First-principles data

BaHfN2 in I-42d (on the lattice of BaTiN2) was studied in HSE06, where its theoretical bandgap energy equals 3.22 eV. Experimentally, unstrained BaHfN2 (P4/nmm) has a band gap of 2.17 eV (polycrystal, optical absorption edge).
Within HSE06, PbAtI in Cm is found to have a theoretical bandgap energy of 2.49 eV.
H4MgCdO4 in P1 was studied in HSE06, where its theoretical bandgap energy equals 4.43 eV.
Within HSE06+D3(BJ), CdI2-type zirconium diselenide is found to have a theoretical bandgap energy of 0.96 eV. Experimentally, it has a band gap of 1.1 eV (1T).
Y3Rh2Ag in P4/mmm ((001)-plane biaxial strain: +1.5%) was studied in SOGGA, where its theoretical bandgap energy equals 0.00 eV.
Li2Sr2PAs in P-6m2 was studied in GGA-PBEsol, where its theoretical bandgap energy equals 1.17 eV.
TaMo4 in I4/m ((001)-plane biaxial strain: +1.2%) was studied in HSE06, where its theoretical bandgap energy equals 0.00 eV.
Within GW (G0W0@r²SCAN), PbZrO3 in Cm is found to have a theoretical bandgap energy of 3.36 eV.
Within r²SCAN+D3(BJ)-ATM, ZnInAlS4 in I-4 ((100)-plane biaxial strain: +3%) is found to have a theoretical bandgap energy of 2.52 eV.
Within MN12-SX, Ba3P2Se8 in R-3m is found to have a theoretical bandgap energy of 1.67 eV.
Sc4SnC2Sb in P-6m2 was studied in r²SCAN, where its theoretical bandgap energy equals 0.00 eV.
ordered Sn0.125Si0.875C in P-4m2 was studied in HSE06, where its theoretical bandgap energy equals 1.92 eV.
VPtGa in F-43m (constrained to the TaPtGa lattice) was studied in HSE06, where its theoretical bandgap energy equals 1.20 eV.
Within r²SCAN+rVV10+SOC, LaLuCo2Si2 in Imma is found to have a theoretical bandgap energy of 0.00 eV.
AgScO2 in R-3m was studied in HSE06, where its theoretical bandgap energy equals 0.00 eV. As measured, it has an optical gap of 3.8 eV (powder, diffuse reflectance).
NbIr in P4/mmm ((110)-plane biaxial strain: +1.6%) was studied in r²SCAN+SOC, where its theoretical bandgap energy equals 0.00 eV. In the lab, unstrained NbIr (phase not stated) shows a band gap of 0 eV (a metal, no gap).
Within TASK, ordered Sc0.25Al0.75N in R3m ((0001)-plane biaxial strain: -0.75%) is found to have a theoretical bandgap energy of 4.14 eV.
Within GW (G0W0@r²SCAN), LaSc2In2N5 in C2/m is found to have a theoretical bandgap energy of 2.25 eV.
TaTi2W3 in P4/mmm was studied in vdW-DF2, where its theoretical bandgap energy equals 0.00 eV.
Within DD-RSH-CAM, chalcopyrite zinc silicon arsenide (at 0.5 GPa) is found to have a theoretical bandgap energy of 1.77 eV. In the lab, ZnSiAs2 (chalcopyrite, I-42d) at ambient pressure shows a band gap of 1.7 eV (300 K, direct).
In3AlSbAs3 in Pm was studied in GGA-PBEsol, where its theoretical bandgap energy equals 0.00 eV.
BCl in P42/nmc (at 1.5 GPa) was studied in TASK, where its theoretical bandgap energy equals 3.73 eV.
Within HSE06+D3(BJ), Re2MoS4Se2 in P-6m2 is found to have a theoretical bandgap energy of 0.00 eV.
InAlB2N4 in Pm (ε_[001] = -1.5%, uniaxial) was studied in LDA, where its theoretical bandgap energy equals 2.32 eV.
Cs2AlVTe4 in C2 was studied in GGA-PBEsol (remark: doubtful: the gap is so narrow that the bands may be crossed or inverted), where its theoretical bandgap energy equals 0.14 eV.
ZnBi2Te in R3m (on the lattice of ZnSb2Te) was studied in HSE06+D3(BJ), where its theoretical bandgap energy equals 0.24 eV.
Within HSE06, LaCuIn3 in Fmm2 is found to have a theoretical bandgap energy of 0.00 eV.
BaIrRh in Imma was studied in optB88-vdW, where its theoretical bandgap energy equals 0.00 eV.
Within r²SCAN, ordered AgI0.25Cl0.75 in Pm-3m is found to have a theoretical bandgap energy of 1.20 eV.
Within HSE06, SnTiF6 in Fm-3m is found to have a theoretical bandgap energy of 4.06 eV.
Within PBEsol+D3(BJ), Ga5P2As3 in I-4m2 (on the lattice of In5P2As3) is found to have a theoretical bandgap energy of 0.00 eV. Experiment gives unstrained GaAs0.6P0.4 (alloy, F-43m) a band gap of 1.91 eV (300 K).
W4Nb3Mo in Cm ((001)-plane biaxial strain: -0.75%) was studied in HSE06, where its theoretical bandgap energy equals 0.00 eV.